When InSbSTe2 (R3m) is calculated with PBE+D3 (remark: doubtful: it includes the strain energy of another functional's geometry), the formation energy is -0.3 eV per atom. We ran HSE06@PBE on rock-salt BaTe and found that its theoretical smallest direct gap is 2.533 eV. We ran DFT (PBEsol) on Si2N2O (Cmc2_1) (-1% uniaxial strain along [001]) and found that its lattice constant a is 8.943 Å, its lattice constant b is 5.527 Å, its lattice constant c is 4.819 Å, its density is 2.794 g/cm³, its mean distance to the nearest neighbour is 1.669 Å and its shortest distance from O to its first shell of neighbours is 1.634 Å. Measurements on Si2N2O (Cmc21) find a = 8.871, b = 5.491, c = 4.85 Å (diffraction, on the paper's own axes). Measurements on unstrained Si2N2O (sinoite, Cmc21) find a density of 2.84 g/cm³. When Sr4Nb2O9 (P-3m1) is calculated with DFT (PBE) (remark: doubtful), the hole mass (harmonic mean over directions) is 1.923 m_e. When hexagonal CdS (+2.4% uniaxial strain along [0001]) is calculated with DFT (PBEsol), the volume is 25 Å³ per atom. In experiments on unstrained CdS (P63mc), the volume is 25.12 Å³/atom (diffraction). We ran DFT (PBEsol) on a 2D sheet of Ge2SSe and found that its electron affinity is 3.4 eV. When AlIrRuTi (P4mm) (+3.6% biaxial strain in the (110) plane, other dimensions held) is calculated with DFT (PBEsol) (remark: without LO-TO splitting), the highest zone-center phonon frequency is 361 cm⁻¹. When brookite TiO2 (Pbca) (-1.6% biaxial strain in the (010) plane) is calculated with Buckingham (force field), the energy relative to the unstrained cell is 3.445 meV/atom and the mean in-plane stress, positive in tension is -3.353 GPa. When MoWSSe3 (P3m1) (+0.8% uniaxial strain along [11-20]) is calculated with PBE+D3(BJ), the theoretical band gap is 0.5 eV. When SnGe3 (R3m) (+1% biaxial strain in the (11-20) plane) is calculated with GFN1-xTB (tight binding), the energy relative to the unstrained cell is 1.857 meV/atom and the mean in-plane stress, positive in tension is 1.071 GPa. We ran DFT (r2SCAN) on V2Te3 (R-3) (+2% biaxial strain in the (0001) plane) and found that its density of states within about 0.2 eV of the Fermi level is 0.799 states/eV per atom, its spin polarisation near the Fermi level is 90.37 % and its largest spin moment on one atom is 2.230 μB. When NiPtSi2 (Pmc2_1) (+1% uniaxial strain along [010]) is calculated with MACE-MPA-0 (machine-learned potential), the energy relative to the unstrained cell is 0.596 meV/atom and the uniaxial stress, positive in tension is 1.390 GPa. We ran DFT (r2SCAN) on VTiSiGe (Pm) (remark: doubtful: it includes the strain energy of another functional's geometry) and found that its formation energy is -0.3 eV per atom. When InAl3Zn2Se8 (C2) is calculated with DFT (PBEsol), the density is 4.687 g/cm³, the mean distance to the nearest neighbour is 2.428 Å, the lattice constant a is 7.820 Å, the lattice constant b is 11.09 Å, the lattice constant c is 7.831 Å and the β of the conventional cell is 90.00 °. When In4N3As (Pmm2) (at 5 GPa) is calculated with DFT (PBEsol), the longest distance from In to its first shell of neighbours is 2.180 Å and the change in volume is -4.243 %. We ran HSEsol on NbInBa2O6 (P4/mmm) and found that its theoretical smallest direct gap is 2.711 eV.